Calculated properties

Formula	Space group	System	Functional	Remark	Result	measured
Hg5ZnSeTe5	#1	-	r²SCAN	-	lattice constant a 4.552 Å; lattice constant b 9.098 Å; lattice constant c 10.16 Å	-
In2HfSe3	#11	Pb substitutional on In (6-fold site), 1 in 8	rVV10	-	lattice constant a 8.165 Å; lattice constant b 3.856 Å; lattice constant c 10.93 Å; mean distance from the doped site to its 6 nearest neighbours 3.259 Å; change in volume per atom -0.084 %	-
Co3InN	#221	Bi substitutional on In, 1 in 7	r²SCAN	-	lattice constant a 3.836 Å; mean distance from the doped site to its 12 nearest neighbours 2.746 Å; change in volume per atom 1.131 %	-
Eu5Bi3	#193	K substitutional on Eu (8-fold site), 1 in 20	GGA-PBEsol	-	lattice constant a 9.449 Å; lattice constant c 6.927 Å; mean distance from the doped site to its 8 nearest neighbours 3.479 Å; change in volume per atom 1.234 %	-
Ga4PBi3	#215	-	r²SCAN	-	lattice constant a 6.120 Å; density 6.788 g/cm³; mean distance to the nearest neighbour 2.556 Å; mean distance from Bi to its 4 nearest neighbours 2.720 Å	-
LiMnO2	#70	Pb substitutional on Li, 1 in 8	HSE06	-	lattice constant a 8.478 Å; lattice constant b 8.292 Å; lattice constant c 9.074 Å; mean distance from the doped site to its 6 nearest neighbours 2.422 Å; change in volume per atom 8.247 %	-
Pt2Te3	#12	-	r2SCAN+rVV10	-	lattice constant a 6.949 Å; lattice constant b 4.013 Å; lattice constant c 17.38 Å	-
Ti2MoGe6	C222	Nb substituting for Ti, 1 in 8	r²SCAN	-	lattice constant a 4.895 Å; lattice constant b 8.501 Å; lattice constant c 6.711 Å; mean distance from the doped site to its 10 nearest neighbours 2.777 Å; change in volume per atom 0.264 %	-
K2Te3	#62	Sr substitutional on K, 1 in 16	r²SCAN	-	lattice constant a 16.26 Å; lattice constant b 10.04 Å; lattice constant c 4.735 Å; mean distance from the doped site to its 8 nearest neighbours 3.535 Å; change in volume per atom -0.506 %	-
TaWCN	P-6m2	-	r²SCAN	-	lattice constant a 2.932 Å; lattice constant c 11.48 Å; density 15.19 g/cm³; mean distance to the nearest neighbour 2.189 Å; shortest distance between two atoms 2.160 Å	-
Hf2TiSiC4	#156	Ta substitutional on Ti, 1 in 4	r²SCAN	-	lattice constant a 3.398 Å; lattice constant c 11.09 Å; mean distance from the doped site to its 4 nearest neighbours 2.044 Å; change in volume per atom 0.388 %	-
BiSbSeTe2	Cm	Cd substituting for Bi (next to 3 Se and 3 Te), 1 in 6	r2SCAN+D3(BJ)	-	lattice constant a 7.318 Å; lattice constant b 4.212 Å; lattice constant c 20.42 Å; mean distance from the doped site to its 6 nearest neighbours 3.043 Å; change in volume per atom -1.509 %	-
Ir2ZnAl	#123	-	r²SCAN	-	lattice constant a 2.991 Å; lattice constant c 6.007 Å; density 14.73 g/cm³; mean distance to the nearest neighbour 2.585 Å; mean distance from Al to its 8 nearest neighbours 2.577 Å	-
BaTi4O6	#123	Hf substitutional on Ti (4-fold site), 1 in 12	r²SCAN	-	lattice constant a 4.032 Å; lattice constant c 8.272 Å; mean distance from the doped site to its 4 nearest neighbours 2.102 Å; change in volume per atom 1.638 %	-
PdNiCuSn	#119	Bi substitutional on Sn, 1 in 8	r²SCAN	-	lattice constant a 3.950 Å; lattice constant c 7.360 Å; mean distance from the doped site to its 12 nearest neighbours 2.778 Å; change in volume per atom 1.173 %	-
monoclinic Nb6C5	-	-	r²SCAN	-	lattice constant a 5.491 Å; lattice constant b 9.489 Å; lattice constant c 5.479 Å	a = 5.447, b = 9.435, c = 5.447 Å (diffraction, on the paper's own axes)
wurtzite BeO	P63mc	Rh substituting for Be, 1 in 18	HSE06	-	lattice constant a 2.739 Å; lattice constant c 4.446 Å; mean distance from the doped site to its 4 nearest neighbours 2.018 Å; change in volume per atom 5.791 %	-
Ba7Sr4Ca	#164	-	r²SCAN	-	lattice constant a 6.964 Å; lattice constant c 17.19 Å	-
BeZn4S3Te2	R3m	-	HSE06	-	lattice constant a 3.971 Å; lattice constant c 48.95 Å; density 4.635 g/cm³; mean distance to the nearest neighbour 2.394 Å; shortest distance between two atoms 2.324 Å	-
beta-GaTe	-	Cl substitutional on Ga, 1 in 16	rVV10	-	lattice constant a 4.148 Å; lattice constant c 17.06 Å; mean distance from the doped site to its 4 nearest neighbours 3.131 Å; change in volume per atom 0.289 %	-
Ga8N3P3Sb2	#1	O substitutional on N (site 3 of 3), 1 in 6	r²SCAN	-	lattice constant a 3.928 Å; lattice constant b 6.989 Å; lattice constant c 12.30 Å; mean distance from the doped site to its 4 nearest neighbours 2.152 Å; change in volume per atom 3.216 %	-
LiFeSi2O6 pyroxene	#15	Ge substitutional on Fe, 1 in 4	HSE06	not the ground state	lattice constant a 9.636 Å; lattice constant b 8.721 Å; lattice constant c 5.302 Å; mean distance from the doped site to its 6 nearest neighbours 1.904 Å; change in volume per atom -0.781 %	-
ordered Mg0.2Cd0.8Se0.2Te0.8	#8	-	r²SCAN	-	lattice constant a 15.13 Å; lattice constant b 4.571 Å; lattice constant c 11.17 Å; β of the conventional cell 119.7 °	-
TiCoNi2Al4	#123	Nb substitutional on Ti, 1 in 4	r²SCAN	-	lattice constant a 3.958 Å; lattice constant c 6.537 Å; mean distance from the doped site to its 12 nearest neighbours 2.734 Å; change in volume per atom 0.542 %	-
ScTeSe	#63	-	r²SCAN	-	lattice constant a 4.035 Å; lattice constant b 14.69 Å; lattice constant c 5.487 Å	-
MgCdZn2Te4	P3m1	-	HSE06	-	lattice constant a 4.460 Å; lattice constant c 14.74 Å; density 5.086 g/cm³; mean distance to the nearest neighbour 2.718 Å; shortest distance between two atoms 2.666 Å	-
Ti2Ta5	I4/mmm	-	r²SCAN	-	lattice constant a 3.310 Å; lattice constant c 22.76 Å	-
SrIrRh2Ga4	#166	-	r²SCAN	-	lattice constant a 4.208 Å; lattice constant c 27.95 Å; density 8.885 g/cm³; mean distance to the nearest neighbour 2.642 Å; shortest distance between two atoms 2.558 Å	-
Y8GeP3S4	#166	-	r²SCAN	-	lattice constant a 7.978 Å; lattice constant c 19.52 Å	-
SrIn8	#139	-	r²SCAN	-	lattice constant a 9.901 Å; lattice constant c 5.057 Å; density 6.741 g/cm³; mean distance to the nearest neighbour 3.149 Å; shortest distance between two atoms 3.039 Å	-
MgRh2	#227	-	r²SCAN	-	lattice constant a 7.237 Å	-
LaRuSbO6	#149	-	HSE06	-	lattice constant a 5.251 Å; lattice constant c 5.181 Å; density 6.143 g/cm³; mean distance to the nearest neighbour 2.037 Å; shortest distance between two atoms 1.983 Å	-